Computed values

Crystal	Space group	Case	Theory	Remark	Result	experiment
CdCaBaSb₂	No. 36	-	r²SCAN	-	volume 33 Å³/atom	-
half-Heusler IrTaGe	-	-	SCAN+rVV10	-	calculated smallest direct gap 1.874 eV	-
Ta₂Si₃C₄Ge	No. 119	under biaxial strain of -1.5% in the (110) plane	MS2	-	density of states within about 0.2 eV of the Fermi level 0.520 states/eV per atom	-
Ag₂Zn₃Sr	No. 191	-	PBEsol	-	resistivity times mean free path, ρλ (along c) 9.334 10⁻¹⁶ Ω m²	-
Ga7As6Bi	I-4m2	-	PBEsol	-	shear modulus (Hill average) 35.74 GPa; Young's modulus (Hill average) 90.26 GPa; elastic constant C11 115.6 GPa; elastic constant C12 30.20 GPa; elastic constant C13 45.71 GPa; elastic constant C33 96.75 GPa	-
Al₂In₂SSe₃	No. 8	-	r2SCAN+D3(BJ)	doubtful	mean electron effective mass 0.48 m_e	-
BiAgCa	No. 186	-	r²SCAN	-	lowest optical phonon at the zone centre (negative if imaginary) 56.27 cm⁻¹	-
Al₂In₂PSb₃	No. 160	-	LAK	doubtful: it includes the strain energy of another functional's geometry	formation energy -0.3 eV/atom	-
Zr₂InScB₄	No. 65	-	PBEsol	-	formation energy 0.1 eV/atom	-
AlTlBeSe₄	No. 82	-	HSE06	-	calculated band gap 1.6 eV	-
ScNaS₂	No. 164	-	SCAN	-	calculated smallest direct gap 2.848 eV	-
sphalerite-type cadmium telluride	-	-	PBEsol+D3	-	volume 33 Å³/atom	volume = 34.01 Å³/atom (diffraction)
ScNaTe₂	No. 166	-	PBEsol	without LO-TO splitting	highest zone-center phonon frequency 243 cm-1	-
Sn₂Si₃	No. 160	-	r²SCAN	without LO-TO splitting	highest zone-center phonon frequency 458 cm-1	-
NbCsNa₂O₄	No. 121	-	GAM	without LO-TO splitting	highest zone-center phonon frequency 768 cm-1	-
CaAl2As2	R-3m	-	PBEsol	-	formation energy -0.7 eV/atom	-
Ga₅As₄Sb	No. 44	-	GFN1-xTB (tight binding)	-	volume 25 Å³/atom	-
ZnMnIn₂F₆	No. 225	-	PBEsol	-	volume 14 Å³/atom	-
Mo₃S₃Se₂Te	No. 156	uniaxially strained by +1.6% along [11̄00]	r2SCAN+D3(BJ)	-	mean transverse strain -0.399 %	-
VMn₂O₄	No. 12	lattice fixed to that of Zn₂VO₄	PBEsol+DMFT	-	calculated band gap 1.0 eV	-
Ta2W3Ni	R-3m	-	r²SCAN	-	density of states within about 0.2 eV of the Fermi level 1.220 states/eV per atom; Drude plasma energy (mean over directions) 3.805 eV; Drude plasma energy (in the basal plane) 4.036 eV; Drude plasma energy (along c) 3.295 eV; resistivity times mean free path, ρλ (mean over directions) 9.384 10⁻¹⁶ Ω m²; resistivity times mean free path, ρλ (in the basal plane) 8.700 10⁻¹⁶ Ω m²	-
AgCs₄I₃	No. 65	under 4 GPa	HISS+SOC	-	volume 44 Å³/atom	-
Mo2IrSi3	P4/mmm	-	HSE06	-	volume 13 Å³/atom	-
CoIrSi₂	No. 4	-	r²SCAN	-	volume 12 Å³/atom	-
RuTa₃	No. 71	-	HISS	-	density of states within about 0.2 eV of the Fermi level 0.340 states/eV per atom; mean Fermi velocity 6.230 10⁵ m/s	-
RuO4	C2/c	at 6 GPa	HSE06+D3	-	lattice constant a 8.707 Å; lattice constant b 4.104 Å; lattice constant c 7.920 Å; density 4.339 g/cm³; mean distance to the nearest neighbour 1.666 Å; shortest distance from O to its first shell of neighbours 1.665 Å	RuO4 (monoclinic, C2/c) at ambient pressure: density = 3.29 g/cm³ (298 K)
B19 PdTi	No. 51	under biaxial strain of +1.2% in the (100) plane	PET-MAD-S 1.6 (machine-learned potential)	-	volume 16 Å³/atom	unstrained PdTi (Pm-3m): volume = 16.08 Å³/atom (diffraction)
TiRu₅Si₄	No. 123	-	MS2	doubtful: it includes the strain energy of another functional's geometry	formation energy -0.6 eV/atom	-
RbYS2	P63/mmc	+2.25% biaxial strain in the (10-10) plane, other dimensions held	r²SCAN	-	energy relative to the unstrained cell 8.970 meV/atom; mean in-plane stress, positive in tension 2.215 GPa	-
V₂CoS₆	No. 12	lattice fixed to that of MnV₂S₆	rev-vdW-DF2	-	density of states within about 0.2 eV of the Fermi level 0.578 states/eV per atom; spin polarisation near the Fermi level 28.12 %; largest spin moment on one atom 0.248 μB	-
MoWGe4	Cmmm	at 3 GPa	r²SCAN	-	density of states within about 0.2 eV of the Fermi level 0.172 states/eV per atom	-
ZrWS₂Se₂	No. 156	under biaxial strain of -0.8% in the (0001) plane	r2SCAN+rVV10	-	density of states within about 0.2 eV of the Fermi level 0.256 states/eV per atom; energy relative to the unstrained cell 1.885 meV/atom; mean in-plane stress, positive in tension -1.803 GPa	-